With PBEsol, we obtain for the Ag_Pd defect in Cs2PdSb2 in C2/c, No. 15 (1 in 6) a theoretical width of the largest electronic gap close to EF of 0.566 eV and a theoretical energy of the lowest unoccupied state relative to the highest occupied state of 0.000 eV.
With B3LYP, we obtain for the S_N defect in Ba3NiN2O in P4/mmm, No. 123 (1 in 8) (remark: doubtful: the cells may be in different spin or electronic states, so their differences needn't come from the stated change) a theoretical width of the largest electronic gap close to EF of 1.222 eV, a theoretical energy of the lowest unoccupied state relative to the highest occupied state of 0.000 eV and a total spin moment per cell of 5 Bohr magnetons.
With DD-RSH-CAM, we obtain for P substituting for N in MnCN2 in R-3m (1 in 16) a theoretical width of the largest electronic gap close to EF of 3.299 eV, a theoretical energy of the lowest unoccupied state relative to the highest occupied state of 3.299 eV, a total spin moment per cell of 0.000 Bohr magnetons and a max. atomic spin moment ms of 4.640 Bohr magnetons. When undoped MnCN2 (R-3m) is measured, the band gap is 3.4 eV (powder, 295 K, N K-edge X-ray emission and absorption).
Calculations on InSiTe3 in P-31m, No. 162 with DD-PBE0 yield a theoretical width of the largest electronic gap close to EF of 0.862 eV and a theoretical energy of the lowest unoccupied state relative to the highest occupied state of 0.862 eV.
With HSE12, we obtain for BaV3O8 in P21/m (remark: doubtful) a theoretical width of the largest electronic gap close to EF of 3.755 eV.
Calculations on a neutral Ba interstitial in BaVSnF6 in P1 (27-atom cell) with HISS yield a theoretical width of the largest electronic gap close to EF of 1.039 eV, a theoretical energy of the lowest unoccupied state relative to the highest occupied state of 0.653 eV, a total spin moment per cell of 7 Bohr magnetons and a max. atomic spin moment ms of 2.305 Bohr magnetons.
With LDA, we obtain for Pb substituting for Sn in SrSnGeO5 in C2/c (1 in 4) a theoretical width of the largest electronic gap close to EF of 2.137 eV and a theoretical energy of the lowest unoccupied state relative to the highest occupied state of 2.137 eV.
Calculations on the La_Sr defect in SrMgSi in Pnma, No. 62 (1 in 16) with HSE06 yield a theoretical width of the largest electronic gap close to EF of 0.287 eV.